When Sc2AlN3 (No. 71) is calculated with PBEsol, the computed band gap is 0.45 eV.

We ran PBEsol on CoCuSi2 (010) (No. 26) (5.7 Å thick) and found that its mean distance to the nearest neighbour is 2.310 Å, its distance between the film's outermost nuclei is 4.440 Å and its shortest distance between two atoms is 2.296 Å.

We ran r²SCAN+rVV10 on a freestanding sheet of In2SeS (No. 160) (4-layer-thick film) (remark: doubtful) and found that its ionization potential is 6.12 eV.

When ilmenite NiTiO3 (No. 148) is calculated with PET-OMat-S (machine-learned potential), the volume is 10.4 Å³/atom. When it is measured, the volume is 10.11 Å³/atom (diffraction).

When a Cu-for-Li substitution in Li2FeCoP2 (No. 115) (1/8 substitution) is calculated with PBE, the lattice constant a is 3.663 Å, the lattice constant c is 5.762 Å, the mean distance from the doped site to its 9 nearest neighbours is 2.693 Å and the change in volume per atom is -1.830 %.

We ran PET-OMat-S (machine-learned potential) on a neutral Fe-on-Sn antisite in Fe3Sn (No. 225) (Sn-rich limit, 32-atom supercell) and found that its formation energy is -0.40 eV.

When Ta substituting for Zr in HfZrMo4 (F-43m) (1 in 4) is calculated with PBEsol, the substitution energy is 0.48 eV.

We ran LDA on InBi (100) (No. 129) (14.7 Å thick) and found that its computed band gap is 0.00 eV.

When MoO3-II is calculated with optB88-vdW, the volume is 12.7 Å³/atom. In experiments on MoO3 (Pnma), the volume is 12.69 Å³/atom (diffraction).

When Na2CoRuO4 (010) (No. 12) (7.6 Å thick) is calculated with PBEsol, the computed band gap is 0.00 eV.

We ran MS2 on a neutral Al-on-Si antisite in Ti5AlSiC3 (No. 160) (supercell size: 40 atoms) and found that its density of states within about 0.4 eV of the Fermi level is 0.312 states/eV per atom.

When neutral H in an interstitial position in Ni (No. 225) (supercell size: 27 atoms) is calculated with PBE (remark: doubtful: the average over energy may be far from the value at the Fermi level itself, and can even change the other way), the spin polarisation near the Fermi level is -67.27 %.

When In3Al2GaN6 (No. 157) is calculated with PET-OMat-S (machine-learned potential), the shear modulus (Hill average) is 78.13 GPa, the Young's modulus (Hill average) is 198.4 GPa, the highest zone-centre vibration of the computed cell is 684.4 cm⁻¹, the energy of mixing from InGaN2 and InAlN2 in the P3m1 structure is -1.476 meV/atom, the Poisson's ratio (Hill average) is 0.270 and the Vickers hardness (empirical estimate) is 11.80 GPa.

When a neutral Pb vacancy defect in rock-salt PbTe (Pb-rich limit, 32-atom supercell) is calculated with PET-OMat-S (machine-learned potential), the formation energy is 1.72 eV.

We ran SevenNet-l3i5 (machine-learned potential) on CoCuAl3 (11-20) (No. 156) (8.1 Å thick) and found that its surface energy is 1.43 J/m2.

When β-Sn3N4 (0001) (3.5 Å thick) is calculated with r²SCAN, the surface energy is 0.99 J/m2.

We ran PBEsol on Al3B2P2As3 (11-20) (No. 160) (7.5 Å thick) and found that its computed band gap is 0.81 eV.

We ran PBE on InAl4Sb5 (No. 160) (remark: doubtful) and found that its static dielectric constant is 16.1.

We ran LDA on TaP (No. 187) and found that its density of states within about 0.2 eV of the Fermi level is 0.150 states/eV per atom and its mean Fermi velocity is 4.001 10⁵ m/s.

We ran PET-OMAD-S+D3(BJ) (machine-learned potential) on InGaSe2 (R3m) and found that its lowest optical phonon at the zone centre (negative if imaginary) is 40.60 cm⁻¹.

When SrCaSi4 (No. 13) is calculated with r²SCAN, the energy of mixing from SrSi2 and CaSi2 in the I41/amd structure is 7.264 meV/atom.

We ran PBE on HfTa5N6 (No. 12) and found that its formation energy is -1.00 eV/atom.

When a Se-for-N substitution (site 2 of 4) in Ga5AlN4As2 (No. 156) (1/12 substitution) is calculated with PBEsol, the substitution energy is 0.55 eV.

When a neutral Ir vacancy defect in LiIrGa2 (No. 139) (referenced to the elemental phases, 32 atoms per supercell, biaxial ε∥ = +1.5% in (001)) is calculated with SCAN (remark: doubtful: it includes the strain energy of another functional's geometry), the formation energy is 2.45 eV.

When GeSi5 (No. 6) is calculated with optB88-vdW (remark: doubtful: it includes the strain energy of another functional's geometry), the formation energy is 0.03 eV/atom.

We ran LDA on Pb3GeSe4 (No. 139) and found that its formation energy is -0.41 eV/atom.

When a neutral Hf vacancy (site 2 of 2) in Hf5ZrN6 (P31m) (36-atom cell, from the pure elements) is calculated with PBE, the formation energy is 3.47 eV.

We ran PBEsol on rutile-type CoF2 (001) (4.8 Å thick) and found that its largest spin moment on one atom is 2.671 μB.

We ran WC on the (101) surface of BaNi2P2 (I4/mmm) (3.8 Å film) (remark: doubtful) and found that its density of states within about 0.2 eV of the Fermi level is 0.382 states/eV per atom.

When a neutral Sr vacancy in SrRh2 (Fd-3m) (24-atom cell) is calculated with rVV10, the density of states within about 0.4 eV of the Fermi level is 1.306 states/eV per atom.

When a neutral Ga-on-In antisite (site 2 of 2) in InGaAsSb (No. 6) (32-atom cell, μi = μi(pure element)) is calculated with PBE (remark: doubtful), the formation energy is -0.16 eV.

We ran PBE on a neutral Ga-on-Se antisite in a sheet of Ga2SeS (supercell size: 36 atoms) (remark: doubtful) and found that its net spin moment of the cell is 1 μB.